DFT results

compound; space group; case; functional; volume [Å³/atom]; measured
tetragonal YNi2B2C; I4/mmm; ε_biax = -1% in the (001) plane; DFT-PBE; 10.8; -
Ni; -; -; DFT-PBEsol; 10.4; volume = 10.94 Å³/atom (293 K, diffraction)